Calculations on MoCu2Al (P4mm) with PBEsol yield a room-temperature resistivity of 14.6 μΩ-cm.
Calculations on Ir4P4Te3S (R3) (-1.5% biaxial strain in the (0001) plane) with HISS yield a theoretical energy band gap of 1.92 eV.
With PBEsol+DMFT, we obtain for NiSbSe (Pmn21) (on the lattice of CuSbSe) a maximum PM-phase persistent d-shell moment of 0.163 μB, an instantaneous d-shell moment (maximum over sites) of 1.034 μB and a QP mass enhancement of 1.358.
Calculations on AlN (F-43m) (at 1.5 GPa) with PET-MAD-S 1.6 (machine-learned potential) yield a mean κ_lat (T = 300 K) of 307.0 W/m·K and a κ_l,avg (300 K, no isotope scattering) of 307.5 W/m·K. Measurements on AlN (P63mc) at ambient pressure find a thermal conductivity of 170 W/(m K) (manufacturer's data).
With PBEsol, we obtain for Ta5VN6 (P-6) a formation enthalpy of -1.29 eV/atom.
Calculations on YAgOTe (R-3m) with r2SCAN yield an atomic volume of 20.9 Å³ per atom.
Calculations on CoMnO3 (R3) (on the lattice of CoNbO3) with r2SCAN yield a net magnetic moment μ of 0.60 Bohr magnetons per atom. As measured, unstrained CoMnO3 (ilmenite, R-3) has a saturation moment per atom of 0.144 μB (extrapolated to 0 K and infinite field).
With GFN1-xTB (tight binding), we obtain for InAl3P4 (Pmm2) an atomic volume of 22.7 Å³ per atom.
Calculations on HfGe2 (Cmcm) (-4.5% biaxial strain in the (010) plane) with HSE06 yield a frequency of the lowest Γ-point optical mode (negative values denote imaginary frequencies) of 85.54 cm-1.
Calculations on delta-WN (P-6m2) (+2% biaxial strain in the (10-10) plane) with LDA yield an atomic volume of 10.1 Å³ per atom. In experiments on unstrained WN (P-6m2), the volume is 10.23 Å³/atom (diffraction).
With AM05, we obtain for LiAgCl2 (P-4m2) a formation enthalpy of -1.07 eV/atom.
Calculations on SrYIn4 (I-4m2) with OFR2 yield a formation enthalpy of -0.40 eV/atom.